First-principles data

Calculations on HfN6Ta2V3 in P-6m2 with OFR2 yield a density of states within about 0.4 eV of the Fermi level of 0.353 states/eV per atom.
Calculations on FH4K5 in C2/m with r²SCAN (remark: doubtful) yield an electron effective mass of 0.67 m_e.
Calculations on Co2FeSi in Fm-3m with r²SCAN yield a density of states within about 0.2 eV of the Fermi level of 0.180 states/eV per atom, a mean Fermi velocity of 8.861 10⁵ m/s and a largest spin moment on one atom of 3.131 μB. In experiments on it, the ordered moment is 2.6 μB (L2_1 full Heusler, for Fe, 300 K, XMCD at L2).
With GGA-PBEsol, we obtain for Cu2HfS3 in P21/m a hole mass (harmonic mean over directions) of 0.463 m_e, a shear modulus (Hill average) of 28.65 GPa, a Young's modulus (Hill average) of 73.94 GPa, a Poisson's ratio (Hill average) of 0.291 and a longitudinal speed of sound in a polycrystal of 3.996 km/s.